Calculated properties

We ran DFT-HSE06 on the (010) surface of TiIrGe (space group Pnma) (7.9 Å film) and found that its calculated band gap is 0.31 eV. When bulk TiIrGe (Pnma) is measured, the band gap is 0 eV (a metal, no gap).
When a (110)-oriented ZrTi2Mn surface (space group P4/mmm) (8.5 Å film) is calculated with DFT-HSE06, the calculated band gap is 0.00 eV.